Computed values

## RbCu3S2 (C2/m, #12)
PET-MAD-S 1.6 (machine-learned potential) results
enthalpy of formation: -0.60 eV per atom

## TiNbO4(100) surface (P-421m, #113), film thickness 9.5 Å
DFT-PBE results
surface energy γ: 0.64 J/m2

## Mg2SnO4(100) surface (Pbam, #55), film thickness 13.0 Å
DFT-PBE results
surface energy γ: 1.52 J/m2

## NbW2Mo2(010) surface (Cm, #8), film thickness 9.0 Å
DFT-r2SCAN results
remark: doubtful: it includes the strain energy of another functional's geometry
surface energy γ: 3.10 J/m2

## rutile TiO2 (P42/mnm), F substituting for O, 1 in 16
AM05 results
remark: doubtful
total spin magnetic moment of the cell: 0.280 Bohr magnetons
largest on-site spin moment: 0.049 Bohr magnetons

## wurtzite BeTe, substitutional Bi impurity at the Te site, on 1 of 18 sublattice sites
DFT-r2SCAN results
theoretical max. energy gap near EF: 2.245 eV
theoretical HOMO-LUMO energy gap ΔEHL: 0.000 eV
experiment: undoped BeTe (zinc blende, F-43m): band gap = 2.8 eV (300 K, indirect, optical reflection)

## Ga2Al3PSb4(11-20) surface (R3m, #160), film thickness 4.2 Å
DFT-r2SCAN results
mean nearest-neighbour distance: 2.516 Å
geometric slab thickness excluding atomic radii: 2.860 Å
shortest nearest-neighbor distance: 2.287 Å

## MoN (P63/mmc, #194)
DFT-PBE results
V/N: 10.1 Å³/atom
experiment: MoN (P63mc): volume = 10.01 Å³/atom (diffraction)